Simulation summary

1. C6H5N3OS (#4), 4 GPa: r2SCAN+D3(BJ) average volume per atom 8.7 Å3/atom; vs experiment: C6H5N3OS (P21) at ambient pressure: volume 10.86 Å³/atom (diffraction)
2. 2H-NbSe2 (P63/mmc), +1% uniaxial strain along [11-20]: DFT (LDA) average volume per atom 21.1 Å3/atom; vs experiment: unstrained NbSe2 (P63/mmc): volume 21.44 Å³/atom (diffraction)
3. CrPd9Ag2 (#123), in the ferromagnetic phase: DFT-r2SCAN heat of formation -0.07 eV atom⁻¹
4. YInC3N6 (#8): DFT-PBEsol calculated minimum vertical band gap 1.928 eV
5. RuNi2Al3 (#164), biaxially strained by -0.75% in the (11-20) plane: DFT-r2SCAN perpendicular strain ε_⊥ along the (11-20) normal 0.560 %
6. C12H8Br2AgN4 (#2): r2SCAN+D3(BJ) (remark: doubtful: the cells may be in different spin or electronic states, so their differences needn't come from the stated change) heat of formation 0.01 eV atom⁻¹
7. MgY2Se4 (I-4), on the lattice of MgIn2Se4: DFT-PBEsol C11 41.66 GPa, C12 42.44 GPa, C13 40.68 GPa, C33 37.49 GPa, C44 9.46 GPa
8. MoPdNi2Ge2 (#99), sheared by +1.8% between the [110] and [001] axes: BLYP electronic DOS in a window of about ±0.2 eV centered on the Fermi energy 0.829 states/eV per atom
9. Ga4SbAs3 (#8), -1.5% uniaxial deformation along [001]: DFT-r2SCAN total energy per atom referenced to zero strain 1.940 meV/atom, longitudinal stress in uniaxial tension (+) or compression (−) -1.716 GPa
10. TaW6Co (#123): DFT-r2SCAN average volume per atom 15.7 Å3/atom
11. Cd2GeO4 (#139), constrained to the Pb2GeO4 lattice: BEEF-vdW optical reflectance for 589 nm light 21.55 %, index of refraction at 589 nm 2.504, imaginary refractive index (589 nm) 0.700, index of refraction at 193 nm 1.923, imaginary refractive index (193 nm) 1.094
12. CaIn (#221), constrained to the CaLi lattice: DFT-PBEsol (remark: doubtful) isotropic Poisson ratio (VRH) 0.225